DFT results

formula & space group & case & observed & theory & remark & result \\
\hline
In$_{2}$GaAlSb$_{4}$ & R3m, rhombohedral & point defect Zn$_\text{Ga}$, substituted fraction x = 1/4 & - & DFT (PBEsol) & - & substitutional energy 0.33 eV \\
ScGaGeSiO7 & P1 & B substituting for Ge, 1 in 4 & - & r2SCAN meta-GGA & - & a 4.708 Å; cell parameter along the b axis 5.216 Å; unit-cell edge length c 5.229 Å; average distance from the dopant site to its 4 nearest neighbors 1.478 Å; per-atom volume change ΔV/V$_{0}$ -2.508 % \\
hcp Pb & - & (0001) face, t$_{film}$ = 17.5 Å & - & r2SCAN meta-GGA & - & near-Fermi-level density of states (DOS, window half-width ≈ 0.2 eV) 0.493 states/eV per atom \\
α-NaAlO$_{2}$ & - & point defect V$_\text{Na}^{0}$, (0001) biaxial strain ε = +1.2% (indexed on the ordered crystal's axes), 28 atoms per cell, elemental reference states & - & DFT (PBE) & - & defect formation enthalpy ΔH$_{f}$ 3.46 eV \\
AuCuSn$_{2}$ & - & (010) thin film, t$_{film}$ ≈ 11 Å, surface ∥ parent {0001}_hex, Pb replacing the outermost Sn & - & r2SCAN meta-GGA & - & WF 4.18 eV \\
NiIr3 & Pm-3m & - & - & DFT (PBEsol) & - & crystallographic density D$_{x}$ 19.75 g cm⁻³; average nearest-neighbour interatomic distance 2.663 Å; a 3.766 Å; avg. distance from Ir to its 12 NNs 2.663 Å; avg. distance from Ni to its 12 NNs 2.663 Å \\
AgAsS$_{2}$ & R$\bar{3}$, rhombohedral & point defect Ag$_\text{i}^{0}$, calculated in a cell of 24 atoms & undoped AgAsS2 (phase not stated): band gap = 2.08 eV (295 K, indirect, polarization perpendicular to crystal axis, indirect absorption edge) & DFT (PBEsol) & - & computed energy gap between occupied and unoccupied states 0.000 eV; computed largest spacing between adjacent energy levels near the Fermi level 0.202 eV \\
Sb$_{3}$GaSe$_{4}$Te$_{2}$ & - & point defect V$_\text{Sb}^{0}$ (site 1 of 3) in a sheet, 20-site supercell, all Δμ = 0 relative to the elemental phases & - & r2SCAN meta-GGA & - & defect formation enthalpy ΔH$_{f}$ 1.91 eV \\
KRbMn$_{2}$F$_{6}$ & Fm$\bar{3}$m, cubic & - & - & PBEsol+U & not the ground state & magnetization M 1.00 μB per atom \\
wurtzite InAs & - & (10$\bar{1}$0) face, t$_{film}$ = 14.9 Å & InAs (F-43m): electron affinity = 4.9 eV & r2SCAN meta-GGA & - & E$_{vac}$ − E$_{CBM}$ 4.36 eV \\
zinc-blende CdSe & - & (110) face, t$_{film}$ = 10.9 Å & - & r2SCAN meta-GGA & - & average nearest-neighbour interatomic distance 2.617 Å; slab thickness between the outermost nuclei 9.043 Å; shortest nearest-neighbor distance 2.588 Å \\
ordered Sn$_{0.5}$Ge$_{0.5}$S & Pmc2$_{1}$, orthorhombic & ultrathin sheet, 3 ML & - & DFT-LDA & - & direction-averaged hole mass m$_{h}$ (harmonic mean) 0.401 m₀ \\
CdZnSSe & Pmm2, orthorhombic & point defect Cd$_\text{i}^{0}$, 32-site supercell, all Δμ = 0 relative to the elemental phases & - & PET-OMat-S (machine-learned potential) & - & defect formation enthalpy ΔH$_{f}$ 2.59 eV \\
ordered In$_{0.5}$Al$_{0.5}$P & P$\bar{4}$m2, tetragonal & (100) face, t$_{film}$ = 18.0 Å & - & DFT (PBEsol) & - & ionization energy 5.34 eV \\
Zr4N4Cl3Br & - & sheet & - & r2SCAN meta-GGA & doubtful & ionization energy 6.81 eV \\
ordered ZnS$_{0.5}$Se$_{0.5}$ & P3m1, trigonal & point defect S$_\text{Se}^{0}$ (site 2 of 2), 32-site supercell, all Δμ = 0 relative to the elemental phases & - & r2SCAN+rVV10 & - & defect formation enthalpy ΔH$_{f}$ -0.42 eV \\
Al$_{5}$GaN$_{6}$ & P31m, trigonal & point defect Cd$_\text{Al}$ (site 2 of 2), doped with 20% cadmium & - & PBE+D3 & doubtful & total spin magnetic moment of the cell 0.946 μB \\
MoWO6 & P4mm & - & - & r2SCAN meta-GGA & - & ΔE$_{f}$ -2.17 eV/atom \\
ordered SnS$_{1.5}$Se$_{0.5}$ & Cm, monoclinic & ultrathin sheet, 2 ML & - & PBE+D3(BJ) & - & energy of cleavage 0.34 J/m² \\
Ti$_{2}$HfCN$_{2}$ & I4/mmm, tetragonal & - & - & DFT-LDA & - & near-Fermi-level density of states (DOS, window half-width ≈ 0.2 eV) 0.383 states/eV per atom \\
Hf$_{3}$Si$_{3}$N$_{8}$ & R3, rhombohedral & point defect V$_\text{N}^{0}$ (next to 1 Si), 28-site supercell, all Δμ = 0 relative to the elemental phases & - & PET-OMat-S (machine-learned potential) & - & defect formation enthalpy ΔH$_{f}$ 3.05 eV \\
Mn$_{2}$CoPd & P4/mmm, tetragonal & (110) face, t$_{film}$ = 8.3 Å & - & vdW-DF2 & - & near-Fermi-level density of states (DOS, window half-width ≈ 0.2 eV) 0.865 states/eV per atom; spin polarization around the Fermi energy 18.23 %; maximum spin magnetic moment on a single atom 3.878 μB \\
PtSeTe & P3m1, trigonal & ultrathin sheet, 3 ML & - & PBE+D3(BJ) & - & near-Fermi-level density of states (DOS, window half-width ≈ 0.2 eV) 0.269 states/eV per atom \\
Sc2AlN3 & Cmc21 & - & - & PET-OMat-S (machine-learned potential) & - & lowest optical phonon frequency at Γ (imaginary shown as negative) 220.3 cm^-1 \\
rock-salt LaS & - & (001) face, t$_{film}$ = 11.6 Å & - & DFT (PBEsol) & - & average nearest-neighbour interatomic distance 2.834 Å; slab thickness between the outermost nuclei 8.896 Å; shortest nearest-neighbor distance 2.771 Å \\
Mg$_{3}$CdSnSiO$_{8}$ & R3m, rhombohedral & - & - & DFT (PBEsol) & - & volume 11.1 Å3/atom \\
LaVN$_{2}$F$_{2}$ & Imma, orthorhombic & (110) face, t$_{film}$ = 8.0 Å & - & DFT (PBEsol) & - & surface formation energy 0.60 J/m² \\
ordered ZnSe$_{0.5}$Te$_{0.5}$ & R3m, rhombohedral & (11$\bar{2}$0) face, t$_{film}$ = 6.3 Å & - & DFT (PBE) & - & ionization energy 5.45 eV \\
CdHg$_{2}$Te$_{3}$ & - & (010) thin film, around 14 Å thick, {110} surface in the parent cubic setting & - & HSE06 hybrid DFT & - & E$_{vac}$ − E$_{CBM}$ 4.19 eV \\
B3P2N & - & sheet & - & DFT (PBE) & doubtful: the cell and its end members may not have kept one structure & ΔE$_{mix}$ vs. isostructural 2D BN and 2D BP 156.7 meV per atom \\
Ba$_{2}$SnTiO$_{6}$ & Amm2, orthorhombic & point defect V$_\text{O}^{0}$ (next to 1 Sn and 1 Ti), 30-site supercell, all Δμ = 0 relative to the elemental phases & - & r2SCAN meta-GGA & doubtful: it includes the strain energy of another functional's geometry & defect formation enthalpy ΔH$_{f}$ 4.69 eV \\
Ag3Au2CuSn6 & R-3 & - & - & r2SCAN meta-GGA & - & crystallographic density D$_{x}$ 9.205 g cm⁻³; average nearest-neighbour interatomic distance 2.736 Å; a 7.481 Å; unit-cell edge length c 16.68 Å; avg. distance from Au to its 8 NNs 2.814 Å; avg. distance from Ag to its 8 NNs 2.895 Å \\